Calculated properties

crystal  space group  system  method  atomic volume [Å³ per atom]  experiment
trigonal WMoS2Se2  P3m1, trigonal  under biaxial strain of +2% in the (0001) plane  GFN1-xTB (tight binding)  18.9  -
L10 NiFe  -  -  revPBE  11.7  volume 11.49 Å³/atom (diffraction)
orthorhombic MgCd3S2Se2  Amm2, orthorhombic  -  DFT-PBEsol  25.9  -
trigonal MgCdZn8O10  P3m1, trigonal  ε_[1-100] = -1%, uniaxial  MACE-MPA-0 (machine-learned potential)  12.8  -